DFT results

OFR2 predicts that L12 Pt₃In (space group Pm3̄m, #221) (+1.6% uniaxial strain along [110]) has a cell volume per atom of 16.1 A^3/atom. In the lab, unstrained Pt3In (Pm-3m) shows a volume of 15.86 Å³/atom (diffraction).